Simulation summary

| Compound | Space group | Case | experiment | Functional | Remark | Result |
|---|---|---|---|---|---|---|
| bismuth oxyselenide | #139 | +3% equibiaxial strain in (100) | unstrained Bi2O2Se (I4/mmm): volume 18.49 Å³/atom (diffraction) | PET-OMat-S (machine-learned potential) | - | volume 19.8 Å³ per atom |
| Ca2VN3 | C2/c | - | - | hybrid DFT (HSE06) | without LO-TO splitting | highest zone-center phonon frequency 811 cm⁻¹ |
| I1 In3 S1 Te1 | #156 | - | - | SevenNet-l3i5 (machine-learned potential) | - | lowest optical phonon at the zone centre (negative if imaginary) 33.43 cm⁻¹ |
| CuBiW2O8 | P1 | - | smallest direct gap 1.91 eV (powder, UV-visible absorption) | hybrid DFT (HSE06) | - | calculated smallest direct gap 2.373 eV |